- γ-N4Sn3: B3LYP C33 269 GPa, C44 140 GPa, C66 140 GPa
- Li2O (Fm-3m, no. 225): vdW-DF-cx C33 198 GPa, C44 57.4 GPa, C66 57.4 GPa [experimental value: C44 59 GPa (300 K, inelastic neutron scattering)]
- C4HgK2N4 (Fd-3m, no. 227): SCAN C33 22.7 GPa, C44 2.5 GPa, C66 2.5 GPa
- zircon-type O4PTb: r2SCANh C33 389 GPa, C44 76.5 GPa, C66 16.6 GPa
- orthorhombic HfO3Pb (Pbam, no. 55): HSE06+D3 C33 273 GPa, C44 80.1 GPa, C66 91.7 GPa
- α-Fe2O3 (R-3c): r²SCAN C33 311 GPa, C44 81.3 GPa, C66 91.9 GPa [experimental value: C33 299.2 GPa (single crystal, 298 K, ultrasonic), C44 85.3 GPa (hematite, single crystal, natural crystal, slightly imperfect), C66 93.5 GPa (hematite, single crystal)]
- BeTe (F-43m): vdW-DF2 C33 89.6 GPa, C44 46.0 GPa, C66 46.0 GPa
- CsCl-type BrCs: revPBE C33 22.3 GPa, C44 1.8 GPa, C66 1.8 GPa [experimental value: C44 7.5 GPa (CsCl structure, single crystal, 298 K, adiabatic, ultrasonic)]
- MgO (Fm-3m): HSE06+D3 C33 352 GPa, C44 162 GPa, C66 162 GPa [experimental value: C44 148 GPa (single crystal, 298 K, adiabatic)]
- tetragonal zircon BiO4V (I41/amd, no. 141): revPBE+D3 C33 260 GPa, C44 34.8 GPa, C66 7.3 GPa
- δ′-Al3Li: HSE06+D3 C33 167 GPa, C44 48.9 GPa, C66 48.9 GPa
- wolframite-type InNbO4: HSEsol C33 314 GPa, C44 74.9 GPa, C66 67.0 GPa
- orthorhombic CsPbBr3 (Pnma): revPBE+D3 C33 18.3 GPa, C44 5.5 GPa, C66 6.1 GPa
- rocksalt OSr: vdW-DF-cx C33 188 GPa, C44 53.1 GPa, C66 53.1 GPa [experimental value: C44 56 GPa (single crystal, single-crystal ultrasonics)]
- LaB6 (Pm-3m): revPBE C33 458 GPa, C44 85.0 GPa, C66 85.0 GPa [experimental value: C44 90.1 GPa (single crystal, 300 K, sound velocity)]
- h-HoMnO3: vdW-DF3-opt2 C33 334 GPa, C44 94.1 GPa, C66 56.7 GPa